First-principles data

When CsCl-type rubidium iodide (Pm-3m) ((001) biaxial strain, ε = -1%) is calculated with PBE (remark: without LO-TO splitting), the top zone-centre optical mode is 53 cm^-1. As measured, RbI (Fm-3m) has a highest zone-centre phonon of 76 cm⁻¹ (film, far-infrared transmission).

When trigonal SnGe4Si (P3m1) ((11-20) biaxial strain, ε = -1.5%) is calculated with PBE (remark: without LO-TO splitting), the top zone-centre optical mode is 374 cm^-1.

We ran PET-OMat-S (machine-learned potential) on rhombohedral Ca10As5ClBr4 (R-3m) (remark: without LO-TO splitting) and found that its top zone-centre optical mode is 233 cm^-1.

When tetragonal YNbO4 (yttrium niobate) (P-4m2) is calculated with MACE-MPA-0 (machine-learned potential) (remark: without LO-TO splitting), the top zone-centre optical mode is 630 cm^-1. When YNbO4 (M fergusonite (monoclinic), C2/c) is measured, the highest zone-centre phonon is 832 cm⁻¹ (Raman-active modes only, Raman spectroscopy).